Simulation summary

zircon-type LuVO4 (+1% uniaxial strain along [110]) was studied in mBJ, where its calculated smallest direct gap equals 3.783 eV. In experiments on unstrained LuVO4 (I41/amd), the band gap is 3.8 eV (single crystal).
C20H17N3O3 (P1) (at 1 GPa) was studied in DD-PBE0, where its calculated smallest direct gap equals 5.298 eV.
Within M08-SO, ZrTi2Pt3Si3 (P3m1) is found to have a calculated smallest direct gap of 4.288 eV.
Within rVV10, C3H5N5 (P2_1/c) (at 1 GPa) is found to have a calculated smallest direct gap of 3.316 eV.
Within DD-r2SCANH, C2H6Zn (P2_1/c) (at 4 GPa) is found to have a calculated smallest direct gap of 6.979 eV.
Within rVV10, WS2 (P-6m2) (at 3 GPa) is found to have a calculated smallest direct gap of 1.831 eV. When WS2 (P63/mmc) is measured, the smallest direct gap is 1.97 eV (roughly, as the A exciton's energy, at an unstated temperature, by spectroscopic ellipsometry, on exfoliated multilayer flakes).
Within HSE06, ordered Rb0.5K0.5ClF6 (R-3) (+2% biaxial strain in the (11-20) plane, other dimensions held) is found to have a calculated smallest direct gap of 4.666 eV.
Ga2InPAs2 (Imm2) was studied in r2SCAN, where its calculated smallest direct gap equals 0.932 eV.
Within HSE06, double perovskite Ba2YSbO6 (Fm-3m) (+2.25% shear strain between [110] and [001]) is found to have a calculated smallest direct gap of 5.735 eV, an energy relative to the unstrained cell of 1.769 meV/atom and a shear stress of 1.695 GPa.
MgLa2ZrO6 (R-3) (+1.5% biaxial strain in the (0001) plane) was studied in r2SCAN+rVV10, where its calculated smallest direct gap equals 4.615 eV.
Within evGW0@r2SCAN, Ga3PAs2 (I-4m2) is found to have a calculated smallest direct gap of 2.023 eV.
CuInW2S8 (C2/c) was studied in HSE06, where its calculated smallest direct gap equals 1.192 eV.
Within GW (G0W0@HSE06), Sb4S3Se2Te (P3m1) (+0.75% uniaxial strain along [1-100]) is found to have a calculated smallest direct gap of 0.821 eV.
C18Cl12 (C2/c) was studied in SOGGA11-X, where its calculated smallest direct gap equals 4.308 eV.
C16H6N4O4 (P2_1) was studied in PBE0, where its calculated smallest direct gap equals 2.792 eV.
Within HSE06, MgZn6Te7 (R3m) (+1.5% biaxial strain in the (11-20) plane) is found to have a calculated smallest direct gap of 2.084 eV.
Within HSE06, cubic CaSiO3 perovskite (Pm-3m) (-2.25% biaxial strain in the (001) plane, other dimensions held) is found to have a calculated smallest direct gap of 7.662 eV, a hole mass (harmonic mean over directions) of 0.852 m_e, an energy relative to the unstrained cell of 18.07 meV/atom and a mean in-plane stress, positive in tension of -14.45 GPa.
Within B1WC, AlGaS2Se (Cmc2_1) is found to have a calculated smallest direct gap of 3.332 eV and a median energy of the optical transitions of 7.110 eV.
C20H14N2O8 (P-1) was studied in rVV10, where its calculated smallest direct gap equals 0.988 eV.
Within HSE06+D3(BJ), C6H10Cl4N4Pd (P-1) is found to have a calculated smallest direct gap of 3.558 eV.
Within LDA, LaBiGeN2O2 (P3m1) is found to have a calculated smallest direct gap of 1.701 eV.
Bi3SbSe2Te4 (Pm) was studied in evGW0@r2SCAN, where its calculated smallest direct gap equals 0.544 eV.
Within LDA, PbHgZnSe3 (P3m1) is found to have a calculated smallest direct gap of 0.637 eV.
ordered Mg0.5Hg0.5Se (P-4m2) was studied in TM, where its calculated smallest direct gap equals 0.649 eV.
Within HSE06, MoS3 (Pnma) (+2.4% biaxial strain in the (001) plane) is found to have a calculated smallest direct gap of 1.982 eV.
Al3PAs2 (I-4m2) was studied in LDA, where its calculated smallest direct gap equals 1.700 eV.
Sr2OPo (P4/nmm) was studied in PBEsol, where its calculated smallest direct gap equals 1.683 eV.
YLuO3 (Pnma) (+3% biaxial strain in the (100) plane, other dimensions held) was studied in PBE0, where its calculated smallest direct gap equals 6.341 eV.
ordered ZnS0.5Se0.25Te0.25 (Pm) was studied in LDA, where its calculated smallest direct gap equals 0.463 eV.
Within r2SCAN, ordered Si0.375Ge0.625O2 (P1) (at 1.5 GPa) is found to have a calculated smallest direct gap of 4.848 eV.
HgZn2Cd2STe4 (P1) was studied in PBEsol, where its calculated smallest direct gap equals 0.452 eV.
HfZrO4 (Cmmm) was studied in HSE06@PBE, where its calculated smallest direct gap equals 5.644 eV.